First-principles data

Ga₂HfSe₂S₂ (space group P-3m1) by r2SCAN => Young modulus 41 GPa
AcCu₃ (space group Pnma) by r²SCAN+rVV10 => D_calc 9.41 g/cm3, ΔE vs. competing phases 51 meV per atom, cohesive energy 4.14 eV/atom, Fermi-level density of states 0.42 per eV per atom
Co₁₅Ga₁₆Sn (space group Fm-3m) by r2SCAN (remark: the magnetic order is undecided) => net spin moment 0.04 μ_B/atom
RbAgIn₂O₄ (space group P-3m1) by r2SCAN => average volume per atom 15.2 Å^3/atom
Sr₈Co₁₅MoO₃₂ (space group Pm) by r²SCAN+U => E_form -1.79 eV/atom
Rb₃La₂V₃O₁₂ (space group C2/c) by r2SCAN => net spin moment 0.00 μ_B/atom
ordered W₀.₅Mo₀.₅O₃ (space group P-1), (1-10)-oriented surface by HSE06, with the vacuum from r²SCAN+rVV10 => HSE06 ionisation potential (IP) 8.91 eV, EA (HSE06) 5.73 eV
manganese mononitride (space group P6₃/mmc) by r2SCAN => B0 186 GPa; vs measured: MnN (I4/mmm): bulk modulus 173 GPa (powder, X-ray diffraction in a diamond anvil cell)
Bi₂MgPtO₆ (space group P2₁/c) by HSE06 => theoretical direct band gap 3.00 eV, D_calc 9.68 g/cm3, ΔE vs. competing phases 33 meV per atom
Hf₃SnB₈O₂₀ (space group P1) by r2SCAN => B0 233 GPa
KCr₂₀S₃₂ (space group C2/m) by r2SCAN (remark: the magnetic order is undecided) => net spin moment 0.85 μ_B/atom
Cs₂MgAuAs (space group Cmcm) by HSE06 => theoretical Eg 0.33 eV
Y11MnGa20O48 (space group C2) by r²SCANh => theoretical direct band gap 2.73 eV, D_calc 5.78 g/cm3, ΔE vs. competing phases 24 meV per atom
LiCuAl₂S₄ (space group Pc) by r²SCANh => theoretical Eg 3.85 eV
Al2W3N6 (space group P63/mcm) by r2SCAN => direction-averaged CLTE at room temperature (full QHA with r2SCAN) 4.7 ppm/°C, proportion of the positive part of the thermal expansion coefficient α at room temperature cancelled by phonons with Grüneisen parameter γ < 0, from the r2SCAN functional 0.00 %, minimum eigenvalue of the thermal expansion tensor at room temperature calculated with r2SCAN 4.4 ppm/°C, r2SCAN linear thermal expansion coefficient (LTEC) along the direction of maximum expansion at room temperature 5.1 ppm/°C
LiMg4InO6 (space group P4/nmm), interstitial H by the study of a defect in DD-RSH-CAM (with r²SCAN+rVV10's lattice and size correction) => DD-RSH-CAM donor ionization energy of interstitial hydrogen (level below EC) 0.70 eV, DD-RSH-CAM acceptor transition level of the defect relative to the valence band maximum 5.46 eV, depth of the deepest CTL from the closest band edge (DD-RSH-CAM functional) 0.70 eV, formation energy of interstitial H⁺ with the Fermi level at the valence band maximum (DD-RSH-CAM, H₂ gas reference) -2.30 eV